First-principles data

compound & symmetry & case & theory & remark & result & measured \\
\hline
Sc6Ga2N & Fm-3m & - & WC & - & theoretical bandgap 0.00 eV & - \\
MgGa2SiN4 & I-42m, no. 121 & - & r²SCAN & - & second-order elastic constant C13 158.5 GPa; second-order elastic constant C33 249.6 GPa; second-order elastic constant C44 170.4 GPa; polycrystalline Poisson's ratio ν (Hill average) 0.259; longitudinal sound speed in the polycrystalline material 8.564 km s⁻¹; vt (polycrystal) 4.882 km s⁻¹ & - \\
Sc4ZrCd5 & P4/mmm, no. 123 & - & PET-OMAD-S (machine-learned potential) & - & second-order elastic constant C44 57.76 GPa; polycrystalline Poisson's ratio ν (Hill average) 0.331; longitudinal sound speed in the polycrystalline material 4.141 km s⁻¹; vt (polycrystal) 2.084 km s⁻¹; Debye temperature from elastic constants 252.0 K & - \\
Hf6RuRh & I4/mmm, no. 139 & - & MS-PBEl & - & mean density of states in a window of roughly ±0.2 eV centred on EF 0.977 states/eV per atom & - \\
RbYbS2 & P63/mmc, no. 194 & - & MACE-MPA-0 (machine-learned potential) & doubtful: it relaxed to a cell whose proportions differ from the given one's by over 8% & volume per atom 29.6 Å^3/atom & RbYbS2 (R-3m): volume = 26.11 Å³/atom (293 K, diffraction) \\
Sn4Hg2S3Te3 & Pm & at 1 GPa & GGA-PBEsol & - & hole effective mass (harmonic mean over directions) 0.354 m0 & - \\
Ta4Fe3 & P6/mmm & - & r²SCAN & - & mean density of states in a window of roughly ±0.2 eV centred on EF 0.769 states/eV per atom; spin polarization near the Fermi level 15.32 %; highest spin magnetic moment among all atomic sites 2.078 μ_B & - \\
HfCrRuAl & F-43m, no. 216 & +0.8% biaxial strain in the (111) plane & rSCAN & doubtful: the gap is so narrow that the bands may be crossed or inverted & theoretical bandgap 0.09 eV & - \\
Cu3ZnTe4 & P-43m & - & HSE & - & theoretical bandgap 0.00 eV & - \\
Pd2AsTe & P-6m2 & - & MACE-MPA-0 (machine-learned potential) & - & Hill shear modulus 15.79 GPa; E_Hill 45.27 GPa; second-order elastic constant C11 145.4 GPa; second-order elastic constant C12 117.1 GPa; second-order elastic constant C13 87.87 GPa; second-order elastic constant C33 147.3 GPa & - \\
RbCdSbCl6 & P312, no. 149 & -1.2% biaxial strain in the (0001) plane & HSE & - & volume per atom 33.4 Å^3/atom & - \\
Nb2MnAu9 & P4/mmm, no. 123 & - & r²SCAN & doubtful: it includes the strain energy of another functional's geometry & E_form 0.07 eV atom⁻¹ & - \\
Zn6Si2NF & Fm-3m, no. 225 & - & WC & - & volume per atom 14.2 Å^3/atom & - \\
ordered Sc0.4In0.4Ga0.2N & R-3m, no. 166 & - & evGW0@r²SCAN & - & theoretical minimum direct band gap 2.751 eV & - \\
Pt2CuZn & Cmmm, no. 65 & - & PET-OMAD-S (machine-learned potential) & - & E_form -0.36 eV atom⁻¹ & - \\
lithium orthovanadate & P2/c, no. 13 & -3% uniaxial strain along [010], other dimensions held & HSE & - & mean nearest-neighbor separation 1.851 angstrom; smallest first-neighbour distance of vanadium 1.715 angstrom; d_max from V to its first coordination shell 1.849 angstrom & - \\